Sn2LiTe3 (R-3m, rhombohedral) by r2SCAN+rVV10 → net magnetic moment 0.00 μB/atom
La3AsTe3 (R3c, rhombohedral) by a search for surface states (r2SCAN+rVV10) → calculated part of the gap that surface states fill 0.03 eV, calculated reach of filled surface states into the gap 0.03 eV, calculated reach of empty surface states into the gap 0.00 eV
Ti4Nb2ZnSb (Pmmm) by r2SCAN+rVV10 → density 6.83 g/cm³, cohesive energy 4.94 eV/atom, states at Fermi level 0.896 per eV per atom
spinel SnInCuS4 (Imma, orthorhombic), (001) facet by DFT (r2SCAN) → surface energy 0.40 J/m2
Pd2W4C3 (P6_3/mmc, hexagonal) by DFT (r2SCAN) → density 15.00 g/cm³, energy above competing phases 44 meV/atom, cohesive energy 7.09 eV/atom, states at Fermi level 0.49 per eV per atom
SnPb2Y (Cmcm, orthorhombic), (010) facet by DFT (r2SCAN) → surface energy 0.40 J/m2
Ga2Ge2AsTe (R-3m) by r2SCAN+rVV10 → density 5.36 g/cm³, energy above competing phases 19 meV/atom, cohesive energy 3.56 eV/atom
MoNb3Te6OF23 (P1, triclinic) by hybrid DFT (HSE06) → calculated band gap 2.51 eV
BaSr3Ti4O12 (Im-3m) by r2SCAN+rVV10 → density 5.39 g/cm³, energy above competing phases 5 meV/atom, cohesive energy 6.61 eV/atom
SnIn4Mg2Na8GeTeSe4S11 (P1, triclinic) by r2SCANh → calculated least direct gap 0.87 eV, calculated band gap with spin-orbit coupling 0.82 eV, density 4.04 g/cm³, energy above competing phases 64 meV/atom
ZnLu3PO3F2 (R-3m, rhombohedral) by DFT (r2SCAN) → formation energy -3.29 eV/atom
CaSb2O4 (P2_1/m, monoclinic) by DFT (r2SCAN) → formation energy -2.02 eV/atom
Pd6AuAl (P4/mmm), (112) surface by DFT (r2SCAN) → adsorption energy of whole H2O in r2SCAN -0.47 eV
CdMgS2 (R32, rhombohedral), (10-14) facet by DFT (r2SCAN) → surface energy 0.37 J/m2
CsTa6W3Si18N36 (P-6m2) by DFT (r2SCAN) (remark: the magnetic order is undecided) → largest atomic moment 0.22 μB, magnetisation 0.01 T, size of the spin polarisation at Fermi level 48 %
NiZnNa2O4 (P2/c, monoclinic) by r2SCAN+U → density 4.84 g/cm³, energy above competing phases -5 meV/atom
FeBa2S4 (Pnma, orthorhombic) by HSE06+D3 → calculated least direct gap 0.70 eV, density 4.43 g/cm³, energy above competing phases 87 meV/atom
NiPb15S32 (C2, monoclinic) by hybrid DFT (HSE06) (remark: the magnetic order is undecided) → largest atomic moment 1.52 μB, magnetisation 0.02 T
Sc4Ge2C (I4/mmm, tetragonal) by DFT (PBEsol) → formation energy -0.82 eV/atom
WTa2SiTe6 (Pnma, orthorhombic) by r2SCAN+rVV10 → shear modulus 28 GPa, Young's modulus 69 GPa
V3C2 (Cmcm, orthorhombic) by DFT (PBEsol) → shear modulus 178 GPa, Young's modulus 444 GPa
Zr6CN (P-31c, trigonal), (10-11) facet by DFT (r2SCAN) → surface energy 1.99 J/m2
Pd6AsS (Pmc2_1, orthorhombic), (001) facet by DFT (r2SCAN) (remark: on the second side of (001), with the saddle 0.04 eV below the gas) → barrier to splitting gaseous H2 in r2SCAN 0 eV
Zn2Mo2Ti5C6 (P-3m1, trigonal), (0001) facet by the study of adsorption in HSE06 (starting from r2SCAN's structures) → adsorption energy of H by HSE06 -0.23 eV
Ta2RuO6 (P4_2/mnm, tetragonal) by DFT (r2SCAN) → bulk modulus 237 GPa
AlBeCaPN4 (P3_1, trigonal), (10-10) facet by DFT (r2SCAN) → surface energy 2.07 J/m2
Ga2Ge2O7 (P-1, triclinic), interstitial H atom (H_i) by r2SCAN, against HSE06's band edges → formation energy of interstitial H⁺ at the valence-band top, from H2 gas -2.10 eV
In2O2NH2Cl (P2_1, monoclinic) by HSE06+D3 → calculated band gap 2.77 eV
Sn4Pt6Pd2Sc3 (R-3m, rhombohedral) by DFT (r2SCAN) → volume 18.2 Å³/atom
InCl (indium monochloride) (Pm-3m, cubic) by r2SCAN+rVV10 → density 4.66 g/cm³, energy above competing phases 58 meV/atom, cohesive energy 2.93 eV/atom; vs expt.: InCl (P213): density 4.19 g/cm³ (yellow form), cohesive energy 2.95 eV per atom
Sn4Pt (Ccce, orthorhombic) by DFT (r2SCAN) → volume 23.9 Å³/atom; vs expt.: volume 23.39 Å³/atom (diffraction)
Ta11Li7N16 (P2/c, monoclinic) by DFT (r2SCAN) → net magnetic moment 0.00 μB/atom